Benchmark for ZrB12 (Fm-3m)

Plasma energy
- calculated, PBEsol, from the Fermi surface: 6.57 eV
- calculated, r²SCAN, from the Fermi surface: 6.67 eV
- calculated, DFT (r2SCAN): 6.6 eV
- lab: 5.5 eV (25 K, fit to reflectivity and ellipsometry)

Bulk modulus
- calculated, MS2: 246 GPa
- calculated, optB88-vdW: 231 GPa
- calculated, r²SCAN+rVV10: 241 GPa
- calculated, DFT-PBEsol: 241 GPa
- calculated, DFT-PBE: 234 GPa
- calculated, PBE+D3: 242 GPa
- calculated, DFT (LDA): 251 GPa
- calculated, PBEsol, Reuss's bound at 300 K, on the crystal relaxed again in that: 231 GPa
- calculated, B3LYP: 236 GPa
- calculated, hybrid DFT (HSE06): 246 GPa
- calculated, PBE0: 247 GPa
- calculated, DFT (r2SCAN): 239 GPa
- calculated, r²SCAN+D3: 243 GPa
- calculated, PET-MAD, Reuss's bound at 300 K, on a structure that the potential relaxed and DFT didn't: 203 GPa
- lab: 234 GPa (from elastic constants measured at low temperature)